Relaxed structures from a DFT study of interstitial Mo in GeAsSe (Pnna)

They can include metastable forms and reference structures, such as a clean host or a free molecule. Learned potentials proposed many of the starting structures, and made any amorphous part.

A periodic cell (As16Ge16MoSe16, charge +3, net moment 3 μB), relaxed in r2SCAN+rVV10:
49
Lattice="10.1717 0 0 0 10.1885 0 0 0 11.9088" pbc="T T T"
Mo 5.055 -0.001 0.006
Se 2.8 1.157 1.157
Se 0.509 8.435 1.199
Se 6.783 1.483 1.432
As 9.731 4.162 1.368
As 8.003 5.908 1.486
As 4.737 4.167 1.615
As 2.993 5.879 1.593
Se 5.588 8.306 1.675
Ge 1.465 9.997 2.665
Ge 8.709 2.48 2.823
Ge 9.213 7.549 2.874
Ge 3.75 2.42 3.023
Ge 1.227 4.939 3.046
Ge 6.41 5.051 3.197
Ge 6.376 10.049 3.152
Ge 3.934 7.417 3.26
As 9.95 0.871 4.175
As 8.289 9.232 4.428
Se 2.045 3.237 4.462
As 2.844 9.191 4.535
As 4.622 0.754 4.628
Se 7.383 3.378 4.558
Se 0.331 6.497 4.576
Se 5.508 6.557 4.797
Se 4.606 3.632 7.123
Se 9.787 3.687 7.343
As 5.494 9.432 7.283
As 7.27 0.998 7.384
Se 2.729 6.809 7.363
As 1.828 0.949 7.492
Se 8.075 6.948 7.455
As 0.163 9.313 7.745
Ge 6.18 2.773 8.66
Ge 3.702 5.135 8.723
Ge 3.744 0.132 8.765
Ge 8.891 5.245 8.872
Ge 6.369 7.767 8.889
Ge 0.906 2.634 9.043
Ge 1.406 7.707 9.1
Ge 8.649 0.193 9.253
Se 4.526 1.878 10.241
As 7.123 4.309 10.327
As 5.38 6.022 10.298
As 2.115 4.273 10.435
Se 3.342 8.697 10.486
As 0.387 6.019 10.553
Se 9.607 1.753 10.718
Se 7.313 9.031 10.759

A periodic cell (As16Ge16MoSe16, charge -2), relaxed in r2SCAN+rVV10 with forces of up to 0.12 eV/Å left:
49
Lattice="10.1717 0 0 0 10.1885 0 0 0 11.9088" pbc="T T T"
Mo 1.564 4.34 0.87
As 3.109 6.292 0.986
As 9.306 4.064 1.245
As 4.535 4.311 1.224
Se 2.062 1.891 1.263
Se 5.317 8.764 1.323
As 7.986 6.112 1.431
Se 0.393 8.769 1.432
Se 7.252 1.447 1.452
Ge 6.171 5.218 2.871
Ge 3.805 7.733 2.877
Ge 1.122 0.282 2.96
Ge 3.817 2.524 2.989
Ge 9.171 7.618 2.966
Ge 6.306 10.108 2.974
Ge 8.573 2.575 3.103
Ge 1.323 4.833 3.216
As 2.803 9.361 4.42
Se 6.934 3.639 4.489
Se 5.285 6.728 4.478
As 7.978 9.134 4.496
As 4.676 0.766 4.639
Se 0.327 6.454 4.59
As 9.57 0.844 4.664
Se 2.446 3.498 4.792
Se 4.825 3.54 7.314
Se 9.864 3.504 7.302
Se 2.952 6.682 7.339
As 0.485 9.277 7.346
As 2.247 0.802 7.406
Se 8.148 6.589 7.389
As 7.286 0.884 7.499
As 5.603 9.253 7.462
Ge 1.152 2.423 8.845
Ge 3.969 5.152 8.806
Ge 8.963 4.976 8.939
Ge 6.172 2.504 8.977
Ge 1.424 7.594 9.006
Ge 6.703 7.638 8.994
Ge 3.876 10.108 9.049
Ge 9.021 10.158 9.009
As 2.293 4.066 10.254
Se 9.903 1.559 10.545
As 7.234 4.139 10.471
As 5.589 5.977 10.465
Se 4.703 1.548 10.575
As 0.548 5.697 10.582
Se 2.959 8.573 10.598
Se 8.198 8.598 10.592

A periodic cell (As16Ge16MoSe16, charge -4), relaxed in r2SCAN+rVV10 with forces of up to 0.24 eV/Å left:
49
Lattice="10.1717 0 0 0 10.1885 0 0 0 11.9088" pbc="T T T"
Mo 1.694 4.338 0.974
As 2.986 6.462 0.966
As 4.494 4.531 1.067
Se 2.219 1.848 1.336
As 9.408 4.058 1.341
Se 0.342 8.747 1.439
Se 5.374 8.739 1.39
Se 7.268 1.445 1.493
As 7.99 6.072 1.454
Ge 6.118 5.233 2.846
Ge 1.171 0.262 2.945
Ge 3.815 7.71 2.909
Ge 9.157 7.581 3.004
Ge 6.308 10.121 3.038
Ge 3.921 2.622 3.072
Ge 8.57 2.585 3.141
Ge 1.337 4.808 3.306
As 2.815 9.331 4.439
Se 6.871 3.62 4.473
Se 5.25 6.688 4.53
As 8.003 9.14 4.531
As 9.601 0.837 4.643
As 4.641 0.75 4.677
Se 0.308 6.433 4.66
Se 2.34 3.38 4.881
Se 7.59 6.413 6.94
Se 9.718 3.443 7.256
As 7.3 0.913 7.445
Se 4.778 3.449 7.38
Se 2.969 6.632 7.436
As 0.618 9.265 7.399
As 5.532 9.367 7.402
As 2.244 0.914 7.451
Ge 9.126 5.448 8.619
Ge 6.519 7.545 8.743
Ge 1.007 2.484 8.839
Ge 3.933 5.056 8.889
Ge 9.021 10.08 8.9
Ge 6.33 2.583 8.985
Ge 3.907 0.045 9.069
Ge 1.406 7.509 9.149
As 2.251 3.983 10.296
As 7.456 4.333 10.281
Se 8.225 8.356 10.305
Se 9.853 1.434 10.523
As 5.602 5.934 10.467
Se 4.927 1.552 10.62
Se 3.035 8.667 10.604
As 0.6 5.611 10.96

A periodic cell (As16Ge16MoSe16, charge +5, net moment 1 μB), relaxed in HSE06 with forces of up to 0.14 eV/Å left:
49
Lattice="10.1717 0 0 0 10.1885 0 0 0 11.9088" pbc="T T T"
Mo 3.829 10.183 0.306
Se 7.221 1.566 1.338
Se 0.415 8.552 1.295
Se 5.42 8.604 1.332
Se 2.196 1.507 1.359
As 8.073 5.871 1.501
As 4.693 4.174 1.589
As 9.8 4.156 1.564
As 2.957 5.886 1.564
Ge 6.382 0.044 2.906
Ge 9.164 7.551 2.925
Ge 1.218 10.053 2.903
Ge 8.64 2.533 2.989
Ge 6.4 5.055 3.133
Ge 3.921 7.516 3.114
Ge 3.7 2.575 3.151
Ge 1.259 5.05 3.167
As 9.715 0.838 4.41
As 8.047 9.206 4.378
As 4.686 0.814 4.512
As 2.908 9.258 4.49
Se 2.07 3.372 4.62
Se 0.384 6.665 4.626
Se 5.585 6.748 4.571
Se 7.251 3.483 4.651
Se 4.589 3.436 7.298
Se 9.766 3.524 7.308
Se 8.036 6.694 7.25
Se 2.981 6.805 7.278
As 5.57 9.335 7.419
As 7.347 0.883 7.458
As 2.11 0.998 7.497
As 0.322 9.458 7.476
Ge 6.415 2.826 8.579
Ge 1.179 7.473 8.559
Ge 3.78 5.133 8.763
Ge 8.878 5.126 8.785
Ge 3.84 0.022 8.916
Ge 6.642 7.682 8.886
Ge 0.983 2.601 8.997
Ge 8.894 0.057 9.195
As 5.446 6.065 10.283
As 2.112 4.303 10.362
As 7.134 4.308 10.391
As 0.396 6.04 10.372
Se 7.996 8.601 10.599
Se 2.871 8.758 10.633
Se 4.866 1.401 10.675
Se 9.766 1.66 10.669

A periodic cell (As16Ge16MoSe16, charge +4, net moment 2 μB), relaxed in HSE06 with forces of up to 0.11 eV/Å left:
49
Lattice="10.1717 0 0 0 10.1885 0 0 0 11.9088" pbc="T T T"
Mo 3.863 0.028 0.236
Se 7.158 1.529 1.317
Se 0.46 8.564 1.294
Se 2.259 1.5 1.397
Se 5.364 8.611 1.371
As 9.775 4.162 1.548
As 8.07 5.907 1.504
As 4.705 4.188 1.612
As 2.944 5.876 1.571
Ge 6.369 0.013 2.92
Ge 8.598 2.531 2.942
Ge 9.193 7.57 2.916
Ge 1.234 10.077 2.907
Ge 6.404 5.091 3.142
Ge 3.894 7.525 3.112
Ge 3.717 2.567 3.151
Ge 1.247 5.026 3.16
As 9.71 0.874 4.38
As 8.072 9.216 4.374
As 4.693 0.809 4.534
As 2.902 9.268 4.51
Se 2.078 3.369 4.621
Se 7.251 3.488 4.631
Se 0.387 6.653 4.62
Se 5.544 6.748 4.59
Se 4.635 3.453 7.327
Se 9.778 3.533 7.295
Se 8.03 6.7 7.271
Se 2.966 6.799 7.339
As 2.035 0.948 7.427
As 5.616 9.337 7.39
As 7.346 0.914 7.481
As 0.303 9.369 7.498
Ge 3.826 0.026 8.799
Ge 6.33 2.716 8.755
Ge 3.801 5.125 8.791
Ge 8.894 5.126 8.777
Ge 1.303 7.571 8.779
Ge 6.621 7.672 8.904
Ge 1.003 2.59 8.963
Ge 8.892 0.042 9.185
As 5.47 6.036 10.328
As 2.109 4.286 10.366
As 7.185 4.303 10.404
As 0.378 6.011 10.405
Se 4.55 1.627 10.466
Se 3.126 8.626 10.482
Se 9.806 1.633 10.642
Se 7.954 8.63 10.611

A periodic cell (As16Ge16MoSe16, charge +3, net moment 1 μB), relaxed in HSE06:
49
Lattice="10.1717 0 0 0 10.1885 0 0 0 11.9088" pbc="T T T"
Mo 3.899 0.015 0.273
Se 7.129 1.506 1.337
Se 0.46 8.585 1.319
Se 2.276 1.522 1.379
Se 5.395 8.575 1.411
As 9.745 4.17 1.536
As 8.061 5.938 1.537
As 4.711 4.196 1.598
As 2.942 5.878 1.568
Ge 8.574 2.54 2.937
Ge 9.2 7.596 2.947
Ge 1.24 10.136 2.895
Ge 6.379 10.156 2.946
Ge 3.715 2.563 3.121
Ge 1.233 5.023 3.141
Ge 3.887 7.542 3.103
Ge 6.38 5.114 3.153
As 9.716 0.911 4.38
As 8.099 9.239 4.422
As 4.686 0.809 4.522
As 2.888 9.284 4.505
Se 2.084 3.379 4.602
Se 7.234 3.503 4.629
Se 0.396 6.642 4.626
Se 5.495 6.737 4.62
Se 4.665 3.473 7.336
Se 9.787 3.534 7.298
Se 8.029 6.682 7.275
As 5.641 9.332 7.322
As 2.006 0.929 7.36
Se 2.943 6.785 7.355
As 7.324 0.941 7.495
As 0.319 9.321 7.505
Ge 3.826 0.016 8.705
Ge 3.8 5.12 8.799
Ge 8.898 5.116 8.786
Ge 1.03 2.572 8.939
Ge 6.249 2.651 8.867
Ge 1.378 7.622 8.887
Ge 6.606 7.675 8.882
Ge 8.897 0.04 9.154
As 5.48 6.033 10.324
Se 4.476 1.594 10.404
As 2.116 4.261 10.374
As 7.192 4.293 10.412
As 0.39 5.994 10.409
Se 3.201 8.649 10.439
Se 9.825 1.616 10.62
Se 7.94 8.643 10.586

A periodic cell (As16Ge16MoSe16, charge +3, net moment 3 μB), relaxed in HSE06:
49
Lattice="10.1717 0 0 0 10.1885 0 0 0 11.9088" pbc="T T T"
Mo 4.941 0.036 0.035
Se 2.748 1.163 1.125
Se 0.523 8.381 1.24
Se 7.031 1.286 1.337
As 9.691 4.123 1.449
As 8.018 5.894 1.538
As 4.747 4.155 1.608
As 2.963 5.816 1.595
Se 5.538 8.274 1.607
Ge 1.436 9.999 2.664
Ge 8.603 2.472 2.885
Ge 9.253 7.499 2.924
Ge 3.766 2.385 2.978
Ge 1.226 4.877 3.08
Ge 6.416 9.963 3.071
Ge 6.387 5.045 3.205
Ge 3.905 7.404 3.212
As 9.9 0.842 4.168
Se 2.073 3.154 4.439
As 8.281 9.184 4.428
As 4.684 0.725 4.541
As 2.876 9.21 4.489
Se 7.253 3.348 4.594
Se 0.393 6.464 4.602
Se 5.475 6.573 4.76
Se 4.611 3.656 7.152
Se 9.764 3.713 7.339
As 5.515 9.473 7.3
As 7.274 1.034 7.41
Se 2.776 6.881 7.405
As 1.823 0.972 7.504
Se 8.091 7 7.478
As 0.166 9.352 7.78
Ge 6.18 2.8 8.69
Ge 3.715 5.168 8.733
Ge 3.754 0.17 8.757
Ge 8.895 5.279 8.863
Ge 6.385 7.809 8.902
Ge 0.895 2.673 9.022
Ge 1.402 7.73 9.109
Ge 8.644 0.229 9.279
Se 4.504 1.908 10.247
As 7.133 4.356 10.322
As 5.391 6.057 10.292
As 2.112 4.296 10.41
As 0.394 6.027 10.542
Se 3.39 8.717 10.455
Se 9.619 1.803 10.708
Se 7.29 9.078 10.77

A periodic cell (As16Ge16MoSe16, charge +2, net moment 2 μB), relaxed in HSE06:
49
Lattice="10.1717 0 0 0 10.1885 0 0 0 11.9088" pbc="T T T"
Se 7.453 1.434 1.062
Se 5.223 8.841 1.126
Mo 4.821 1.298 1.311
Se 0.489 8.494 1.299
Se 2.225 1.611 1.396
As 9.822 4.17 1.549
As 2.958 5.831 1.492
As 8.096 5.893 1.484
As 4.688 4.087 1.707
Ge 6.474 10.107 2.714
Ge 1.293 10.106 2.817
Ge 8.656 2.489 2.903
Ge 3.987 7.631 2.869
Ge 9.189 7.57 2.916
Ge 6.443 5.066 3.115
Ge 1.258 5.088 3.179
Ge 3.512 2.583 3.27
As 9.765 0.831 4.343
As 8.059 9.232 4.34
As 4.705 0.759 4.372
As 2.92 9.218 4.399
Se 5.529 6.766 4.455
Se 7.224 3.388 4.551
Se 0.354 6.674 4.652
Se 2.044 3.556 4.794
Se 2.94 6.69 7.232
Se 9.687 3.463 7.305
Se 7.882 6.668 7.257
Se 4.733 3.435 7.399
As 2.157 0.922 7.532
As 0.404 9.368 7.477
As 7.248 0.936 7.642
As 5.5 9.393 7.596
Ge 8.834 5.118 8.743
Ge 3.796 5.121 8.755
Ge 1.494 7.657 8.838
Ge 1.015 2.591 8.925
Ge 6.572 7.67 8.96
Ge 6.172 2.594 9.079
Ge 8.954 10.187 9.149
Ge 3.776 0.019 9.152
As 2.073 4.304 10.315
As 0.357 6.034 10.264
As 7.191 4.344 10.435
As 5.419 6.027 10.362
Se 9.885 1.579 10.621
Se 2.868 8.576 10.555
Se 8.047 8.566 10.587
Se 4.48 1.78 10.661

A periodic cell (As16Ge16MoSe16, charge +1, net moment 1 μB), relaxed in HSE06 with forces of up to 0.12 eV/Å left:
49
Lattice="10.1717 0 0 0 10.1885 0 0 0 11.9088" pbc="T T T"
Se 7.457 1.449 1.139
Se 5.19 8.913 1.119
Se 0.403 8.48 1.306
Se 2.161 1.518 1.41
As 4.84 4.102 1.354
As 3.002 5.778 1.433
Mo 4.782 1.383 1.458
As 8.186 5.823 1.482
As 9.895 4.086 1.573
Ge 6.441 10.116 2.735
Ge 3.998 7.588 2.787
Ge 1.253 10.041 2.835
Ge 9.168 7.522 2.943
Ge 8.676 2.47 2.954
Ge 6.425 4.992 2.981
Ge 1.329 5.101 3.131
Ge 3.546 2.52 3.193
Se 5.559 6.709 4.346
As 4.636 0.654 4.4
As 9.736 0.764 4.374
As 2.89 9.092 4.362
As 8.012 9.182 4.359
Se 7.204 3.407 4.539
Se 0.384 6.634 4.647
Se 2.28 3.651 4.747
Se 9.707 3.518 7.272
Se 2.966 6.716 7.277
Se 7.866 6.701 7.255
Se 4.731 3.469 7.438
As 0.407 9.39 7.488
As 2.157 0.946 7.56
As 5.463 9.429 7.63
As 7.209 0.971 7.654
Ge 8.826 5.145 8.733
Ge 3.796 5.141 8.813
Ge 0.994 2.625 8.917
Ge 1.493 7.685 8.865
Ge 6.555 7.694 8.968
Ge 8.931 0.024 9.139
Ge 6.151 2.615 9.132
Ge 3.759 0.067 9.215
As 2.046 4.318 10.341
As 0.339 6.057 10.272
As 5.432 6.056 10.407
As 7.206 4.372 10.455
Se 9.834 1.63 10.6
Se 2.836 8.614 10.599
Se 8.038 8.598 10.588
Se 4.475 1.818 10.729

A periodic cell (As16Ge16MoSe16, net moment 2 μB), relaxed in HSE06:
49
Lattice="10.1717 0 0 0 10.1885 0 0 0 11.9088" pbc="T T T"
Se 7.34 1.791 0.927
As 4.822 4.2 1.238
Se 0.383 8.544 1.244
Mo 4.861 1.563 1.42
As 2.994 5.845 1.431
As 8.184 5.809 1.392
Se 5.203 9.022 1.382
Se 2.204 1.555 1.531
As 9.924 4.093 1.513
Ge 8.638 2.457 2.796
Ge 9.072 7.587 2.826
Ge 6.406 4.993 2.896
Ge 3.97 7.595 2.882
Ge 1.255 10.019 2.855
Ge 1.348 5.066 3.095
Ge 6.003 0.211 3.232
Ge 3.695 2.226 3.484
As 9.696 0.828 4.292
As 7.948 9.266 4.305
Se 5.564 6.649 4.364
Se 7.237 3.415 4.452
Se 0.259 6.61 4.536
As 2.655 8.882 4.511
Se 2.341 3.68 4.737
As 4.32 0.414 5.06
Se 9.776 3.52 7.225
Se 3.023 6.71 7.278
Se 7.952 6.759 7.272
Se 4.787 3.53 7.351
As 2.132 0.921 7.492
As 0.405 9.347 7.481
As 7.242 0.913 7.597
As 5.531 9.329 7.571
Ge 8.88 5.133 8.69
Ge 3.865 5.133 8.818
Ge 1.032 2.608 8.889
Ge 1.532 7.663 8.86
Ge 6.186 2.601 9.024
Ge 6.609 7.67 9.029
Ge 3.789 0.023 9.082
Ge 8.943 0.002 9.139
As 2.097 4.289 10.32
As 0.385 6.026 10.258
As 7.295 4.292 10.399
As 5.519 5.978 10.444
Se 9.841 1.65 10.56
Se 4.533 1.745 10.584
Se 2.9 8.622 10.553
Se 8.096 8.601 10.643

A periodic cell (As16Ge16MoSe16, charge -1, net moment 1 μB), relaxed in HSE06 with forces of up to 0.12 eV/Å left:
49
Lattice="10.1717 0 0 0 10.1885 0 0 0 11.9088" pbc="T T T"
Se 7.316 1.958 0.912
As 4.845 4.202 1.13
Se 0.344 8.566 1.268
Se 5.19 9.003 1.325
Mo 4.872 1.549 1.387
As 3.008 5.841 1.421
As 8.2 5.786 1.414
Se 2.186 1.538 1.529
As 9.936 4.069 1.547
Ge 8.632 2.437 2.819
Ge 3.982 7.603 2.849
Ge 9.056 7.576 2.849
Ge 6.378 4.963 2.862
Ge 1.242 10.034 2.875
Ge 1.382 5.056 3.092
Ge 5.946 0.231 3.205
Ge 3.747 2.19 3.443
As 9.669 0.802 4.324
Se 5.574 6.646 4.335
As 7.889 9.254 4.297
Se 7.213 3.413 4.455
Se 0.273 6.593 4.535
As 2.656 8.866 4.494
Se 2.404 3.673 4.714
As 4.309 0.404 5.073
Se 9.788 3.539 7.211
Se 3.028 6.688 7.292
Se 7.981 6.811 7.259
Se 4.766 3.495 7.404
As 2.139 0.921 7.495
As 0.412 9.342 7.477
As 7.232 0.926 7.608
As 5.519 9.339 7.572
Ge 8.88 5.156 8.669
Ge 1.027 2.611 8.882
Ge 3.865 5.127 8.854
Ge 1.542 7.664 8.867
Ge 6.603 7.676 9.024
Ge 3.797 0.046 9.106
Ge 8.941 0.001 9.128
Ge 6.185 2.587 9.078
As 2.085 4.28 10.339
As 0.385 6.027 10.257
As 7.318 4.311 10.393
Se 9.819 1.662 10.547
As 5.531 5.982 10.467
Se 2.91 8.619 10.557
Se 8.097 8.609 10.641
Se 4.571 1.715 10.674

A periodic cell (As16Ge16MoSe16, charge -2, net moment 2 μB), relaxed in HSE06:
49
Lattice="10.1717 0 0 0 10.1885 0 0 0 11.9088" pbc="T T T"
As 4.616 4.782 0.796
As 2.857 6.445 1.006
Se 2.275 1.381 1.069
Mo 2.326 3.925 1.279
Se 0.235 8.642 1.32
Se 5.584 8.614 1.395
Se 7.176 1.662 1.566
As 9.737 4.089 1.717
As 7.976 5.751 1.668
Ge 1.272 0.048 2.749
Ge 3.96 7.63 2.828
Ge 9.123 7.521 2.982
Ge 6.319 10.179 2.984
Ge 6.008 4.664 3.099
Ge 8.656 2.519 3.211
Ge 3.83 2.986 3.225
Ge 1.354 4.802 3.383
As 2.908 9.266 4.328
As 8.066 9.22 4.441
As 9.812 0.786 4.472
As 4.579 0.869 4.462
Se 5.147 6.434 4.493
Se 0.516 6.65 4.571
Se 7.38 3.606 4.843
Se 2.044 3.174 4.957
Se 8.107 6.72 7.125
As 5.558 9.448 7.28
As 7.322 0.967 7.415
Se 4.626 3.474 7.399
Se 9.877 3.538 7.402
Se 2.854 6.533 7.387
As 0.517 9.345 7.547
As 2.175 0.986 7.593
Ge 8.898 5.213 8.739
Ge 6.505 7.622 8.694
Ge 6.216 2.566 8.92
Ge 3.943 0.015 9.01
Ge 3.793 5.043 8.955
Ge 1.572 7.684 9.014
Ge 8.888 10.165 9.037
Ge 0.994 2.527 9.114
As 7.274 4.277 10.321
As 5.517 5.969 10.434
As 0.309 6.107 10.414
Se 7.971 8.517 10.41
As 1.989 4.302 10.521
Se 3.165 8.561 10.538
Se 4.893 1.515 10.574
Se 9.699 1.5 10.647

A periodic cell (As16Ge16MoSe16, charge -3, net moment 1 μB), relaxed in HSE06 with forces of up to 0.11 eV/Å left:
49
Lattice="10.1717 0 0 0 10.1885 0 0 0 11.9088" pbc="T T T"
As 4.635 4.836 0.804
Se 2.068 1.467 0.984
As 2.859 6.492 0.956
Mo 2.353 3.996 1.251
Se 0.258 8.67 1.347
Se 5.569 8.66 1.41
Se 7.218 1.665 1.584
As 9.749 4.104 1.706
As 7.987 5.764 1.704
Ge 1.315 0.095 2.761
Ge 3.94 7.648 2.826
Ge 6.337 0.01 3.005
Ge 9.154 7.529 2.997
Ge 6.001 4.649 3.115
Ge 8.694 2.536 3.229
Ge 3.736 3.032 3.192
Ge 1.384 4.766 3.382
As 2.945 9.308 4.344
As 4.584 0.94 4.44
As 9.828 0.781 4.484
Se 5.153 6.456 4.489
As 8.077 9.217 4.461
Se 0.55 6.635 4.565
Se 7.4 3.61 4.859
Se 2.069 3.206 5.032
Se 8.151 6.725 7.123
As 5.562 9.464 7.217
As 7.327 0.975 7.396
Se 4.636 3.48 7.411
Se 9.845 3.511 7.415
Se 2.847 6.478 7.416
As 0.505 9.286 7.539
As 2.136 0.944 7.568
Ge 6.45 7.585 8.641
Ge 8.901 5.21 8.751
Ge 6.226 2.557 8.921
Ge 3.942 0.003 8.953
Ge 3.788 5.006 9.007
Ge 1.573 7.649 9.032
Ge 8.867 10.128 9.009
Ge 0.998 2.499 9.106
As 7.291 4.253 10.338
As 0.325 6.065 10.44
Se 7.907 8.502 10.374
Se 4.865 1.504 10.541
As 5.513 5.921 10.495
Se 3.197 8.555 10.508
Se 9.709 1.431 10.625
As 1.997 4.244 10.581

A periodic cell (As16Ge16MoSe16, charge -4), relaxed in HSE06 with forces of up to 0.12 eV/Å left:
49
Lattice="10.1717 0 0 0 10.1885 0 0 0 11.9088" pbc="T T T"
Se 2.308 1.456 1.141
Se 0.213 8.663 1.127
Se 5.248 8.854 1.106
Se 7.271 1.765 1.188
As 8.02 5.935 1.427
As 4.592 4.244 1.509
As 9.829 4.308 1.473
As 2.989 6.06 1.525
Ge 6.227 0.245 2.712
Ge 1.357 10.044 2.727
Ge 8.733 2.583 2.833
Ge 9.011 7.736 2.786
Ge 4.047 7.764 2.927
Ge 3.567 2.523 2.963
Ge 6.336 5.068 3.026
Mo 3.806 0.045 3.103
Ge 1.28 5.247 3.067
As 9.784 0.859 4.209
As 7.942 9.43 4.21
Se 7.351 3.544 4.517
Se 2.025 3.555 4.488
Se 5.57 6.74 4.473
Se 0.257 6.835 4.482
As 4.66 0.762 5.345
As 3.015 9.193 5.337
As 2.07 0.617 6.911
As 5.696 9.307 7.197
Se 4.706 3.571 7.35
Se 2.978 6.548 7.337
Se 7.869 6.55 7.394
As 7.398 0.87 7.545
Se 9.95 3.446 7.463
As 0.241 9.221 7.507
Ge 3.803 10.15 8.652
Ge 8.908 5.024 8.833
Ge 1.476 7.606 8.839
Ge 6.164 2.506 8.886
Ge 3.804 5.044 8.981
Ge 1.278 2.377 9.096
Ge 6.487 7.652 9.056
Ge 8.947 10.168 9.247
Se 4.65 1.446 10.343
Se 2.95 8.682 10.339
As 7.246 4.096 10.414
As 0.368 6.045 10.359
As 2.045 4.299 10.523
As 5.554 5.849 10.516
Se 9.763 1.613 10.717
Se 8.082 8.501 10.677

A periodic cell (As16Ge16MoSe16, charge +6), relaxed in HSE06:
49
Lattice="10.1717 0 0 0 10.1885 0 0 0 11.9088" pbc="T T T"
Mo 3.84 10.173 0.144
Se 7.202 1.58 1.316
Se 0.427 8.51 1.279
Se 2.344 1.379 1.377
Se 5.275 8.694 1.365
As 9.805 4.144 1.521
As 8.062 5.84 1.466
As 4.681 4.173 1.612
As 2.951 5.887 1.616
Ge 6.375 0.095 2.92
Ge 9.131 7.54 2.885
Ge 1.207 9.989 2.91
Ge 8.643 2.534 2.951
Ge 6.406 5.056 3.13
Ge 3.739 2.61 3.236
Ge 1.219 5.038 3.164
Ge 3.867 7.483 3.227
As 9.706 0.832 4.379
As 8.037 9.2 4.353
As 2.881 9.272 4.545
As 4.7 0.818 4.558
Se 2.002 3.328 4.606
Se 7.267 3.475 4.633
Se 0.329 6.657 4.607
Se 5.625 6.767 4.58
Se 4.581 3.458 7.228
Se 2.88 6.797 7.194
Se 8.221 6.728 7.325
Se 9.749 3.491 7.365
As 5.628 9.343 7.444
As 7.4 0.903 7.463
As 0.284 9.507 7.468
As 2.12 0.985 7.558
Ge 1.006 7.395 8.42
Ge 6.432 2.89 8.474
Ge 3.772 5.174 8.674
Ge 8.896 5.08 8.886
Ge 6.732 7.704 8.903
Ge 3.859 10.16 8.922
Ge 1.005 2.612 9.045
Ge 8.913 0.093 9.253
As 5.433 6.101 10.213
As 2.167 4.34 10.341
As 7.062 4.3 10.384
As 0.433 6.05 10.398
Se 2.791 8.714 10.636
Se 4.96 1.416 10.665
Se 9.821 1.667 10.736
Se 7.982 8.658 10.664

A periodic cell (As16Ge16MoSe16, charge +2, net moment 4 μB), relaxed in HSE06 with forces of up to 0.15 eV/Å left:
49
Lattice="10.1717 0 0 0 10.1885 0 0 0 11.9088" pbc="T T T"
Mo 4.794 1.422 1.004
Se 7.407 1.331 1.333
Se 0.502 8.545 1.285
Se 5.232 8.938 1.262
Se 2.217 1.672 1.504
As 2.987 5.817 1.499
As 8.119 5.88 1.473
As 9.822 4.133 1.562
As 4.696 4.079 1.804
Ge 3.951 7.637 2.909
Ge 9.208 7.581 2.895
Ge 1.295 10.107 2.865
Ge 8.674 2.535 3.031
Ge 6.377 10.113 3.01
Ge 6.482 5.106 3.142
Ge 1.285 5.054 3.175
Ge 3.592 2.536 3.358
As 9.777 0.823 4.416
As 8.123 9.167 4.439
Se 5.55 6.814 4.468
As 2.893 9.195 4.491
Se 0.386 6.673 4.616
As 4.67 0.752 4.667
Se 7.253 3.486 4.655
Se 2.062 3.557 4.82
Se 4.768 3.596 7.16
Se 2.906 6.728 7.236
Se 9.711 3.478 7.277
Se 7.966 6.694 7.27
As 2.049 0.868 7.435
As 7.263 0.882 7.514
As 0.33 9.289 7.497
As 5.527 9.318 7.483
Ge 3.806 5.117 8.687
Ge 8.868 5.11 8.749
Ge 6.163 2.636 8.812
Ge 0.998 2.547 8.904
Ge 1.482 7.646 8.893
Ge 6.574 7.645 8.944
Ge 3.751 10.163 8.957
Ge 8.891 10.186 9.145
Se 4.461 1.804 10.315
As 2.111 4.253 10.272
As 7.165 4.264 10.338
As 0.385 5.985 10.308
As 5.425 5.982 10.328
Se 2.914 8.633 10.526
Se 9.828 1.583 10.61
Se 7.972 8.595 10.611

A periodic cell (As16Ge16MoSe16), relaxed in HSE06 with forces of up to 0.14 eV/Å left:
49
Lattice="10.1717 0 0 0 10.1885 0 0 0 11.9088" pbc="T T T"
Se 7.439 1.542 1.097
Se 5.191 8.887 1.119
As 4.914 4.066 1.259
Se 0.373 8.479 1.308
Se 2.114 1.514 1.415
As 3.057 5.749 1.427
Mo 4.775 1.416 1.495
As 8.185 5.829 1.498
As 9.904 4.101 1.573
Ge 6.405 10.186 2.71
Ge 4.012 7.576 2.78
Ge 1.248 10.036 2.83
Ge 8.684 2.469 2.93
Ge 6.407 4.975 2.968
Ge 9.147 7.529 2.952
Ge 1.355 5.11 3.108
Ge 3.561 2.507 3.197
Se 5.575 6.707 4.348
As 7.974 9.217 4.327
As 4.59 0.615 4.393
As 9.735 0.767 4.364
As 2.86 9.052 4.354
Se 7.221 3.403 4.532
Se 0.376 6.618 4.637
Se 2.302 3.661 4.738
Se 9.71 3.522 7.267
Se 2.971 6.702 7.284
Se 7.878 6.72 7.25
Se 4.731 3.454 7.472
As 0.411 9.385 7.481
As 2.165 0.936 7.571
As 5.454 9.436 7.64
As 7.195 0.986 7.671
Ge 8.823 5.148 8.728
Ge 3.799 5.137 8.834
Ge 0.996 2.624 8.911
Ge 1.5 7.684 8.867
Ge 6.552 7.697 8.967
Ge 8.93 0.026 9.127
Ge 3.764 0.078 9.247
Ge 6.136 2.603 9.188
As 0.344 6.052 10.267
As 2.044 4.309 10.353
As 5.44 6.059 10.423
As 7.218 4.381 10.464
Se 9.831 1.632 10.59
Se 2.839 8.602 10.605
Se 8.04 8.605 10.584
Se 4.496 1.787 10.805
